According to PBEsol, tetragonal Sc2V2PtCu in P4/mmm (external pressure of 8 GPa) has a change in volume of -5.416 %.
According to rev-vdW-DF2, hexagonal TaReS2Se2 in P-6m2 has an energy of formation of -0.68 eV per atom.
According to WC, cubic FePtNi6 in Fm-3m (remark: doubtful: it includes the strain energy of another functional's geometry) has an energy of formation of -0.07 eV per atom.
At the rVV10 level, ZrSi3C2Ge2 in P3m1 shows a volume of 15.6 Å³ per atom.
At the PBE level, rhombohedral YSc4N5 in R-3m shows an energy of formation of -1.82 eV per atom.
According to LDA, orthorhombic Mg6SeTe5 in Cmmm (+1.6% biaxial strain parallel to (001)) has an energy relative to the unstrained cell of 4.325 meV/atom and a mean in-plane stress, positive in tension of 1.672 GPa.
According to revTPSS, L12 Ni3Fe has a net moment of 1.21 μB per atom. Experiment gives it a saturation moment per atom of 1.2 μB (Cu3Au type, ordered, approximate).
At the SevenNet-0 (machine-learned potential) level, orthorhombic LaThW2B8 in Amm2 (-1.5% biaxial strain parallel to (001)) shows an energy relative to the unstrained cell of 4.521 meV/atom and a mean in-plane stress, positive in tension of -4.381 GPa.
According to LDA, hexagonal Co3Ag in P-6m2 (remark: doubtful: it includes the strain energy of another functional's geometry) has an energy of formation of 0.27 eV per atom.
At the RPBE level, trigonal tellurium in P3121 shows a bulk modulus of 20 GPa. As measured, Te (P3121) has a bulk modulus of 23.02 GPa (hexagonal).
According to PBE, cubic perovskite SrNbO3 in Pm-3m (-0.5% biaxial strain in the (001) plane) has a volume of 13.3 Å³ per atom. When unstrained SrNbO3 (Pnma) is measured, the volume is 13.07 Å³/atom (diffraction).
According to PET-OMat-S (machine-learned potential), monoclinic Cd4S2SeTe in Cm (-3% biaxial strain parallel to (001)) has an energy relative to the unstrained cell of 10.61 meV/atom and a mean in-plane stress, positive in tension of -1.970 GPa.
At the PBE level, monoclinic Fe2CoCu in P2/m shows a mean distance from the Cu site to its 12 nearest neighbours of 2.540 Å.
According to r²SCAN, hexagonal Na3VGe2O7 in P63/mmc has a net moment of 0.15 μB per atom.
According to PBE, trigonal NbMoCSi in P3m1 has a density of states within about 0.2 eV of the Fermi level of 0.702 states/eV per atom and a mean Fermi velocity of 2.733 10⁵ m/s.
According to PBE, triclinic SnSiGe2O8 in P-1 (+1% biaxial (001) strain at constant perpendicular cell length) has a hole mass (harmonic mean over directions) of 1.441 m_e, an energy relative to the unstrained cell of 2.657 meV/atom and a mean in-plane stress, positive in tension of 4.509 GPa.
At the LDA level, Ge2SbGaTe5 in P3m1 shows a density of states within about 0.2 eV of the Fermi level of 0.340 states/eV per atom.
At the PBE level, W2CoPtP2 in Pmn21 shows a density of states within about 0.4 eV of the Fermi level of 0.606 states/eV per atom.
According to MACE-MPA-0 (machine-learned potential), silver (uniaxial [110] strain of +1.5%) has a volume of 18.1 Å³ per atom. In experiments on unstrained Ag (Fm-3m), the volume is 17.06 Å³/atom (diffraction).
According to PBEsol, trigonal ScAl2N3 in P3m1 (+2% biaxial (0001) strain at constant perpendicular cell length) has an energy relative to the unstrained cell of 11.53 meV/atom and a mean in-plane stress, positive in tension of 7.767 GPa.
According to MACE-MPA-0+D3(BJ) (machine-learned potential), rhombohedral zinc thiogallate in R3m has a volume of 19.9 Å³ per atom.
According to rev-vdW-DF2, monoclinic LaTa3O9 in C2/m (uniaxial [010] strain of +1%) (remark: doubtful) has a mean electron mass of 0.47 electron masses.
According to PBEsol, orthorhombic VW3 in Cmmm has a volume of 15.1 Å³ per atom.
According to PBE, rhombohedral Ca2NI in R-3m has a theoretical smallest direct gap of 2.405 eV.